| Formula | Symmetry | Method | Result | experimental value |
|---|---|---|---|---|
| Mg3VO4 | P2/c | r²SCAN | mass per unit volume 4.13 g/cm³; energy above the convex hull of competing phases 13 meV atom⁻¹; cohesive energy 5.43 eV atom⁻¹ | - |
| calcium hydroxide (Ca(OH)<sub>2</sub>) | Cm, no. 8 | r²SCAN+D3 | formation energy from the elements -2.0 eV atom⁻¹ | Ca(OH)2 (portlandite, P-3m1): formation enthalpy -235.8 kcal/mol (298 K) |
| Ta2Ru4BeAs | P4/mmm | r²SCAN | modulus of rigidity (G) 46 GPa; Young modulus 130 GPa | - |
| cubic barium stannate | - | r²SCAN | volume per atom 14 Å^3/atom | volume 13.87 Å³/atom (diffraction) |
| Cs2AgF6 | I4/mmm | r²SCANh | max. atomic moment 0.39 μB; saturation magnetic polarisation J<sub>s</sub> 0.00 T; energy change from FM to the most stable non-FM ordering 0.0 meV per magnetic atom | - |
| CdSi4P4Cl2 | P63mc | r²SCAN+rVV10 | formation energy from the elements -0.5 eV atom⁻¹ | - |
| Sn2Ta2O3F8 | P-1 | r²SCAN+rVV10 | mass per unit volume 5.97 g/cm³; energy above the convex hull of competing phases 11 meV atom⁻¹; cohesive energy 5.60 eV atom⁻¹ | - |
| Lu<sub>3</sub>BC | Pm-3m, no. 221 | r²SCAN | mass per unit volume 9.49 g/cm³; energy above the convex hull of competing phases 500 meV atom⁻¹; cohesive energy 5.38 eV atom⁻¹; total density of states (TDOS) at E<sub>F</sub> 0.05 per eV per atom | - |
| NaHSO<sub>4</sub>·H<sub>2</sub>O | Cc, no. 9 | r²SCAN+rVV10 | mass per unit volume 2.22 g/cm³; energy above the convex hull of competing phases -1 meV atom⁻¹; cohesive energy 4.03 eV atom⁻¹ | density 2.1 g/cm³ (monoclinic) |
| K<sub>2</sub>Mn<sub>3</sub>V<sub>2</sub>O<sub>8</sub>(CO<sub>3</sub>) | P6<sub>3</sub>/m, no. 176 | r²SCAN+U | mass per unit volume 3.38 g/cm³; energy above the convex hull of competing phases -32 meV atom⁻¹ | - |
| SnBi<sub>2</sub> | R-3m, no. 166 | r²SCAN | volume per atom 38 Å^3/atom | - |
| ScAl<sub>2</sub>CrO<sub>6</sub> | R3, no. 146 | r²SCAN+U | max. atomic moment 2.42 μB; saturation magnetic polarisation J<sub>s</sub> 0.00 T; energy change from FM to the most stable non-FM ordering -43 meV per magnetic atom | - |
| calcite-type aluminum orthoborate | - | r²SCAN, from the elastic constants | polycrystalline longitudinal sound velocity 10.94 km s⁻¹; polycrystalline transverse sound velocity 6.52 km s⁻¹; Debye temperature (T<sub>D</sub>) derived from the elastic tensor 1067 K | - |
| SiB<sub>5</sub>C | C2/m, no. 12 | GGA-PBE | mass per unit volume 2.52 g/cm³; energy above the convex hull of competing phases 98 meV atom⁻¹; cohesive energy 6.22 eV atom⁻¹ | - |
| HfZrNi<sub>2</sub> | Pmma, no. 51 | r²SCAN | modulus of rigidity (G) 39 GPa; Young modulus 107 GPa | - |
| Cs2TeI4Br2 | I4/mmm | r²SCAN+rVV10 | magnetic moment 0.0 μ_B/atom | - |
| Al3B2P5O20 | P1 | r²SCAN | ion-clamped dielectric constant (r²SCAN) 2.28 | - |
| TcCo<sub>3</sub>P<sub>2</sub> | Pmc2<sub>1</sub>, no. 26 | r²SCAN+rVV10 | mass per unit volume 8.40 g/cm³; cohesive energy 5.27 eV atom⁻¹; total density of states (TDOS) at E<sub>F</sub> 0.602 per eV per atom | - |
| WCrB | P-62m, no. 189 | GGA-PBE | volume per atom 11 Å^3/atom | - |
| Ca2HgSn | Fm-3m | HSE | computed band-gap energy 0.2 eV | - |
| Mg<sub>2</sub>PCl | R-3m, no. 166 | r²SCAN+rVV10 | formation energy from the elements -1.2 eV atom⁻¹ | - |
| Tl<sub>3</sub>WO<sub>3</sub>F<sub>3</sub> | Pc, no. 7 | r²SCAN+rVV10 | modulus of rigidity (G) 7 GPa; Young modulus 20 GPa | - |
| ScFeC | P-62m | GGA-PBE | formation energy from the elements -0.2 eV atom⁻¹ | - |
| BaSrMnO<sub>3</sub>(OH) | P2<sub>1</sub>, no. 4 | r²SCAN+rVV10 | formation energy from the elements -2.5 eV atom⁻¹ | - |